[DFT-PBEsol] Ti4PtLi (P4/mmm, No. 123): volume = 16.3 Å³/atom
[hybrid DFT (HSE06)] Sc2AlF9 (P-3m1, No. 164): calculated band gap = 8.93 eV
[MACE-MPA-0 (machine-learned potential)] Ti2MoAu (Fm-3m, No. 225): volume = 16.2 Å³/atom
[DFT (LDA)] CoNiAgIr (Pmm2, No. 25), -0.5% axial strain in the [010] direction: net magnetic moment = 0.63 μB/atom
[DFT (r2SCAN)] M-fergusonite lutetium niobate (remark: without LO-TO splitting): highest zone-center phonon frequency = 812 cm-1
[DFT-PBEsol] PbCdSe2 (P-4m2) (remark: doubtful): hole mass (harmonic mean over directions) = 0.687 m_e
[DFT (r2SCAN)] Cd4Hg2STe5 (P3m1, No. 156), (0001) plane strained biaxially by +2%, remaining dimensions unchanged: mean distance to the nearest neighbour = 2.797 Å, shortest distance from S to its first shell of neighbours = 2.556 Å, longest distance from S to its first shell of neighbours = 2.764 Å
[DFT-PBEsol] Ge2BiGaSe5 (Cm, No. 8): mean distance from the Ga site to its 6 nearest neighbours = 2.792 Å
[hybrid DFT (HSE06)] Hf2N (I41/amd) (remark: doubtful: it includes the strain energy of another functional's geometry): energy relative to the P-3m1 structure = 40.67 meV/atom
[DD-r²SCANH] cotunnite-type PbBr2 (Pnma): calculated band gap = 4.52 eV; vs measured: optical gap 3.93 eV (8 K, two-photon excitation spectroscopy)
[BEEF-vdW] LiAlSe2 (R-3m): bulk modulus = 51 GPa
[DFT-PBEsol] CdHg2Zn3Se6 (P3m1, No. 156): elastic constant C44 = 16.91 GPa, Poisson's ratio (Hill average) = 0.347, longitudinal speed of sound in a polycrystal = 3.565 km/s, transverse speed of sound in a polycrystal = 1.726 km/s, elastic Debye temperature = 196.5 K
[MACE-MPA-0 (machine-learned potential)] ordered AuIn0.5Ga0.5Te2 (I-42m, No. 121): shear modulus (Hill average) = 11.52 GPa, Young's modulus (Hill average) = 31.72 GPa, elastic constant C11 = 50.96 GPa, elastic constant C12 = 38.68 GPa, elastic constant C13 = 37.99 GPa, elastic constant C33 = 55.61 GPa
[r²SCAN+D3(BJ)-ATM] Cd3Zn3S2Se4 (P3m1, No. 156), -0.8% axial strain in the [1-100] direction: energy relative to the unstrained cell = 0.275 meV/atom, uniaxial stress, positive in tension = -0.452 GPa
[DFT-PBEsol] Hf2Nb2CN3 (Cmmm): formation energy = -1.36 eV/atom
[DFT (r2SCAN)] Pd4Cu (I4/mmm, No. 139) (remark: without LO-TO splitting): highest zone-center phonon frequency = 228 cm-1
[hybrid DFT (HSE06)] YPdGa2 (R-3m): calculated band gap = 0.00 eV
[DFT-PBEsol] MgTi2Pd3 (P4/mmm, No. 123), fixed MgSc2Pd3 cell: net magnetic moment = 0.15 μB/atom
[DFT (r2SCAN)] coesite (silica), (010) biaxial strain, ε = -0.5%: energy relative to the unstrained cell = 0.452 meV/atom, mean in-plane stress, positive in tension = -1.281 GPa
[SevenNet-0 (machine-learned potential)] MnFe2In (Fm-3m, No. 225): formation energy = 0.24 eV/atom
[r²SCAN+SOC] Cs4Br2IClF4 (Amm2, No. 38): formation energy = -2.03 eV/atom
[GLLB-SC] SrSiN2 (I-42d, No. 122): hole mass (harmonic mean over directions) = 1.600 m_e
[GAM] KBe4As3 (P4/mmm, No. 123): shear modulus (Hill average) = 25.55 GPa, Young's modulus (Hill average) = 64.11 GPa, elastic constant C11 = 133.4 GPa, elastic constant C12 = -3.43 GPa, elastic constant C13 = 18.22 GPa
[TM] Ti2GaN (R-3m, No. 166): density of states within about 0.2 eV of the Fermi level = 0.403 states/eV per atom, mean Fermi velocity = 3.533 10⁵ m/s